Simulation summary

- YTeI (P4/nmm, tetragonal): DFT (LDA) calculated direct band gap 1.053 eV
- cubic KTaO3: DD-RSH-CAM calculated direct band gap 5.332 eV; vs measured: smallest direct gap 4.15 eV (295 K, spectroscopic ellipsometry)
- YAlF6 (Fm-3m): DFT (PBEsol) calculated direct band gap 7.455 eV
- LiInSSe (I2_12_12_1, orthorhombic): hybrid DFT (HSE06) calculated direct band gap 2.928 eV, hole conductivity effective mass (directional harmonic mean) 0.526 m₀